DFT results

* CsRbThBaS4 (space group P2/m): WC computed direct band gap 2.192 eV
* HfSeTe (space group P3m1, trigonal), uniaxial ε_[11-20] = +3.6%, ε⊥ = 0: r2SCAN+D3(BJ) lowest ω_opt(Γ) (< 0 if imaginary) 15.11 1/cm
* AlGa2Fe3 (space group P4/mmm, tetragonal): PET-OMat-S (machine-learned potential) (remark: without LO-TO splitting) maximum zone-center phonon frequency (no LO-TO splitting) 311 1/cm
* yttrium niobate (space group P2/c, monoclinic): DSH computed direct band gap 6.296 eV; vs experiment: YNbO4 (monoclinic fergusonite, C2/c): band gap 4.56 eV (powder, 300 K, diffuse reflectance)